According to MACE-MPA-0 (machine-learned potential), ilmenite-type zinc tin trioxide (P = 4.5 GPa) has a volume per atom of 12 Å³/atom.
At the PBEsol level, GaCdInO4 in R3m (at 7.5 GPa) shows a volume per atom of 12 Å³/atom.
According to PBEsol, rhombohedral Cr2O3 (chromium sesquioxide) in R-3c has a volume per atom of 9 Å³/atom. Measurements on Cr2O3 (R-3c) find a volume of 9.64 Å³/atom (diffraction).
According to r2SCAN, hexagonal RhCu in P-6m2 has a volume per atom of 13 Å³/atom.
At the vdW-DF-cx level, trigonal CsAu3Se2 in P-3m1 (remark: doubtful: it relaxed to a cell whose proportions differ from the given one's by over 8%) shows a volume per atom of 28 Å³/atom. Measurements on CsAu3Se2 (P-3m1) find a volume of 29.64 Å³/atom (diffraction).
According to PBE, tetragonal Ge (germanium) in I4/mmm has a volume per atom of 26 Å³/atom. When Ge (Fd-3m) is measured, the volume is 22.63 Å³/atom (298 K, diffraction).
At the PBE level, trigonal Mg2CdZnO4 in P3m1 (ordering with P3m1 symmetry, 30% of pairs unlike) shows a volume per atom of 13 Å³/atom.
According to MACE-MPA-0 (machine-learned potential), orthorhombic NdLaCo10 in Pmmm has a volume per atom of 14 Å³/atom.
According to PBEsol, Li4SiGeO6 in Cm (+1.2% uniaxial strain along [001]) has a volume per atom of 10 Å³/atom.
According to PET-OMat-S (machine-learned potential), hexagonal MnNiAs in P-62m (P = 6 GPa) has a volume per atom of 13 Å³/atom.
According to LDA, trigonal In4Te2SeS in P3m1 (ordering with P3m1 symmetry, 0% of pairs unlike) has a volume per atom of 30 Å³/atom.
According to SevenNet-0 (machine-learned potential), orthorhombic Ba3ZrTi2O9 in Pmm2 (biaxial ε∥ = +3.6%, (001) plane) has a volume per atom of 15 Å³/atom.
At the PBE level, monoclinic TaSbO5 in Pm (+2.4% uniaxial deformation along [010]) shows a volume per atom of 14 Å³/atom.
According to LDA, Na2AlBC2 in P-6m2 has a volume per atom of 12 Å³/atom.
According to optB86b-vdW, trigonal FePtNi in P3m1 (biaxial ε∥ = +2%, (0001) plane) has a volume per atom of 13 Å³/atom.
According to r2SCAN, α-cristobalite-like CO2 in P41212 (-3.6% biaxial strain in the (001) plane) has a volume per atom of 7 Å³/atom. When unstrained CO2 (Pa-3) is measured, the volume is 14.82 Å³/atom (150 K, diffraction).
At the PBEsol level, lanthanum dititanate pyrochlore shows a volume per atom of 13 Å³/atom. When La2Ti2O7 (P21) is measured, the volume is 12.65 Å³/atom (diffraction).
According to PBE, trigonal MnZnPI in P3m1 (remark: not the ground state) has a volume per atom of 24 Å³/atom.
According to MACE-MPA-0 (machine-learned potential), monoclinic Mg2SnSiN4 in C2 has a volume per atom of 13 Å³/atom.
According to PBEsol, tetragonal PbHfO3 (lead hafnium oxide) in P4mm (+1.6% uniaxial deformation along [001]) has a volume per atom of 14 Å³/atom. Experimentally, unstrained PbHfO3 (Pbam) has a volume of 13.97 Å³/atom (diffraction).
According to MACE-MPA-0 (machine-learned potential), trigonal GaBNSb in P3m1 has a volume per atom of 16 Å³/atom.
At the PBE level, tetragonal LaFe2P2 in I4/mmm shows a volume per atom of 16 Å³/atom.
At the r2SCAN level, CuAu-ordered AlGaAs2 shows a volume per atom of 23 Å³/atom.
At the r2SCAN level, trigonal Cd3BeSe3Te in P3m1 shows a volume per atom of 27 Å³/atom.